Calculations on the (001) facet of CsLiO in Pnma, no. 62 with band alignment in G0W0 (on r2SCAN's bands) yield an ionisation energy of the most stable surface (G₀W₀) of 3.34 eV and an EA (G0W0) of -1.08 eV.
Calculations on Al34H6N36 in Cm, no. 8 with DFT-HSE06 yield a calculated Eg^dir of 5.10 eV.
With r2SCAN+rVV10, we obtain for the (110) facet of full-Heusler GeRu2V an E_vac − EF of 4.61 eV.
Calculations on aluminum arsenide in P42/mnm, no. 136 with DFT-HSE06 yield a calculated electronic band gap of 2.06 eV. Experiment gives AlAs (F-43m) a band gap of 2.16 eV.
Calculations on the (0001) surface of Li12Zr26N39 in P-3 with DFT-r2SCAN yield a surface energy γ of 0.73 J m-2.
With r2SCAN+rVV10, we obtain for Al2SrTe4 in Fddd, no. 70 an E_f of -0.99 eV atom⁻¹.
Calculations on Co2MnSb2Ta in I-42d, no. 122 (face: (1 1 2)) with the study of a magnetic slab (r2SCAN) yield a surface enhancement of the magnetic moment of the most magnetic element of 0.01 Bohr magnetons.
With vdW-DF-cx, we obtain for Cs2La2GeTe2 in R-3m a net spin moment of 0.05 Bohr magnetons per atom.
Calculations on MgZnO2 in R-3m with DFT-r2SCAN yield a hydrogenic donor binding energy of 21.53 meV, an effective Bohr radius of a hydrogenic donor of 21.2 Å and a static permittivity εs in the screened Coulomb potential of a point charge of 15.7.
With DFT-r2SCAN, we obtain for Mo2S3Se in Pnma, no. 62 a cell volume per atom of 19.7 Å³ per atom.
With DFT-r2SCAN, we obtain for the (121) surface of Cu6AuO8 in Immm a surface energy γ of 1.09 J m-2.
Calculations on Ca2LaRh2O7 in Cmc21 with r2SCAN+rVV10 yield a density of 5.98 g/cm³, a decomposition energy ΔEd (compound minus competing phases) of 25 meV atom⁻¹, a cohesive energy per atom of 5.72 eV atom⁻¹ and a DOS at EF of 0.38 per eV per atom.
Calculations on KCa2Ta3O10 in P-1 with DFT-r2SCAN yield an E_f of -3.19 eV atom⁻¹.
With DFT-HSE06, we obtain for As3KMg3O12Pd in C2/c, no. 15 a calculated Eg^dir of 3.25 eV.
With DFT-r2SCAN, we obtain for O8Sn6Ti in F-43m, no. 216 a density of 4.87 g/cm³, a decomposition energy ΔEd (compound minus competing phases) of 69 meV atom⁻¹ and a cohesive energy per atom of 4.85 eV atom⁻¹.
With DFT-r2SCAN, we obtain for AlPd3 in I4/mmm, no. 139 a density of 9.87 g/cm³, a decomposition energy ΔEd (compound minus competing phases) of 41 meV atom⁻¹, a cohesive energy per atom of 4.58 eV atom⁻¹ and a DOS at EF of 0.38 per eV per atom.
With DFT-r2SCAN, we obtain for GaLaPd in Pnma, no. 62 a bulk modulus B of 84 GPa.
With DFT-r2SCAN, we obtain for Al2As2Ge26Hf12O84 in P1, no. 1 a density of 5.37 g/cm³, a decomposition energy ΔEd (compound minus competing phases) of 89 meV atom⁻¹ and a cohesive energy per atom of 5.72 eV atom⁻¹.
With r2SCAN+rVV10, we obtain for Sn2(OH)Cl2F3 in C2/m a modulus of rigidity of 8 GPa and a tensile modulus of 21 GPa.
With r2SCANh, we obtain for Ag8Ga7Mg16S32Tl in P-42m, no. 111 a calculated electronic band gap of 2.93 eV.
With DFT-r2SCAN, we obtain for Ag2KO4Sb in P4122, no. 91 a cell volume per atom of 14.8 Å³ per atom.
Calculations on MgCo2O4 in P4122 with r2SCAN+U yield a net spin moment of 0.00 Bohr magnetons per atom.
Calculations on the (10-10) facet of GaGe3Nb5 in P63/mcm, no. 193 with DFT-r2SCAN yield a surface energy γ of 1.81 J m-2.
With a fit to the RPA's screening (on r2SCAN's bands), we obtain for Li6Ca3MgP2N8 in P1 an inverse screening radius of 1.35 Å⁻¹.